r2SCAN predicts that CdSnSe2 [P4mm] (remark: doubtful: it includes the strain energy of another functional's geometry) has a formation energy per atom of -0.29 eV/atom.
PBE predicts that Ni2AuInSb [P3m1, No. 156] (remark: doubtful: it includes the strain energy of another functional's geometry) has a formation energy per atom of -0.13 eV/atom.
MACE-MPA-0 (machine-learned potential) gives Ba2GaTaO6 [P4/mmm, No. 123] (+2.4% biaxial strain in the (100) plane) a strain-induced change in total energy of 11.92 meV per atom and an average in-plane stress (tensile positive) of 5.495 GPa.
PBEsol predicts that TiSiO4 [F-43m, No. 216] (on the lattice of GeSiO4) (remark: doubtful) has an elastic modulus C12 of 156.2 GPa, a ν_H of 0.456, a polycrystalline longitudinal elastic wave velocity v_l of 9.405 km/s, a polycrystalline shear wave velocity of 2.668 km/s and an elastic Debye temperature θ_D of 340.1 K.
PBE+D3(BJ) predicts that rock-salt LuS [Fm-3m] (remark: without LO-TO splitting) has a highest phonon wavenumber at q = 0 (without LO–TO splitting) of 286 cm-1.
PBE+D3 gives GaAl2P3 [Cmc2_1, No. 36] (Cmc21 order with 44% unlike pairs) (remark: doubtful: it includes the strain energy of another functional's geometry) a configurational energy (Cm ordering taken as zero) of 0.157 meV per atom.
In the lab, PbO (Pbcm) shows a band gap of 2.8 eV (massicot). GW (G₀W₀@PBEsol) predicts that β-PbO [Pbcm, No. 57] has a theoretical bandgap of 2.61 eV.
PBE0 predicts that Ba2TiSnO6 [P4/mmm, No. 123] has a theoretical bandgap of 3.98 eV.
LDA gives TiAu2 [I4/mmm, No. 139] a magnetic moment per atom of 0.00 μB per atom.
PET-OMAD-S (machine-learned potential) gives ordered Mo0.5W0.5N [P-3m1, No. 164] a mean atomic volume of 9.9 A^3/atom.
LDA predicts that TiWO5 [I4mm] (at 1.5 GPa) (remark: doubtful) has a mean nearest-neighbour distance of 1.835 Å.
PBEsol gives Al2InGaO6 [P-6m2] a mean atomic volume of 11.1 A^3/atom.
r2SCAN gives V2HfTa2C5 [Immm, No. 71] (-0.8% biaxial strain in the (010) plane) a strain-induced change in total energy of 3.118 meV per atom and an average in-plane stress (tensile positive) of -6.076 GPa.
TPSS gives SnGe2SeTe2 [P-3m1, No. 164] a N(E) within ~0.2 eV of E_F of 0.017 states/eV per atom.
As measured, unstrained SnO (P4/nmm) has a volume of 17.46 Å³/atom (diffraction). PBE+D3(BJ) predicts that romarchite (SnO) (-3% biaxial strain in the (001) plane) has a mean atomic volume of 16.7 A^3/atom.
PBEsol gives Si2CGe [P3m1, No. 156] a mean atomic volume of 14.9 A^3/atom.
PBEsol predicts that LaY [P-6m2, No. 187] (+1.2% biaxial strain in the (0001) plane) has a mean atomic volume of 33.3 A^3/atom.
MACE-MPA-0 (machine-learned potential) predicts that Ag2TaNbO6 [Cm] (remark: doubtful) has a bulk modulus K of 134 GPa.
PBEsol predicts that ordered Ta0.5Nb0.5Ru [P4/mmm, No. 123] (+1.5% biaxial strain in the (001) plane) has a strain perpendicular to the (001) plane of -1.706 %.
When GaSb (F-43m) is measured, the highest zone-centre phonon is 225.6 cm⁻¹ (zinc blende, Raman scattering). r2SCAN gives GaSb (remark: without LO-TO splitting) a highest phonon wavenumber at q = 0 (without LO–TO splitting) of 221 cm-1.
MACE-MPA-0+D3(BJ) (machine-learned potential) gives ordered Al0.5In0.5GaO3 [R3, No. 146] a formation energy per atom of -2.27 eV/atom.
LDA predicts that cubic SrTiO3 (-4.5% uniaxial strain along [111]) has a strain-induced change in total energy of 23.48 meV per atom and a uniaxial stress (tension positive) of -14.41 GPa.
PBE predicts that Ta2Mo2CN3 [P4/mmm] (at 8 GPa) has a theoretical bandgap of 0.00 eV.
In experiments on YAlO3 (perovskite, Pnma), the formation enthalpy is -1813.4 kJ/mol (298 K). optB88-vdW predicts that YAlO3 [R-3c] has a formation energy per atom of -3.70 eV/atom.
r2SCAN predicts that hexagonal Li3P [P6_3/mmc, No. 194] (remark: without LO-TO splitting) has a highest phonon wavenumber at q = 0 (without LO–TO splitting) of 493 cm-1.
PBEsol gives HfZrCN [R3m] (-2.4% biaxial strain in the (0001) plane) a unit-cell parameter a of 3.163 Å, a lattice constant c of 16.13 Å, a density ρ of 10.54 g/cm3, a mean nearest-neighbour distance of 2.255 Å, a minimum first-shell distance around Zr of 2.273 Å and a maximum distance from Zr to its first-shell neighbors of 2.297 Å.
PBEsol predicts that V2CO [R-3m, No. 166] (at 3 GPa) has a DOS at the Fermi level of 0.507 states/eV per atom and a ⟨v_F⟩ of 4.319 10⁵ m/s.
PBEsol predicts that B2 RuAl [Pm-3m] (remark: without LO-TO splitting) has a highest phonon wavenumber at q = 0 (without LO–TO splitting) of 322 cm-1.
r2SCAN predicts that AgInAsCl [P3m1, No. 156] (+2% biaxial strain in the (0001) plane) has a mean atomic volume of 28.7 A^3/atom.
MACE-MPA-0 (machine-learned potential) gives PbHgS2 [R-3m, No. 166] a mean atomic volume of 23.9 A^3/atom.
PBE gives SnSiO4 [P2] (at 1.5 GPa) a mean atomic volume of 14.0 A^3/atom.
PBE predicts that RbOH [Cmcm] (-1% biaxial strain in the (001) plane) has a softest optical mode frequency at q = 0 (negative if unstable) of -191.2 cm-1.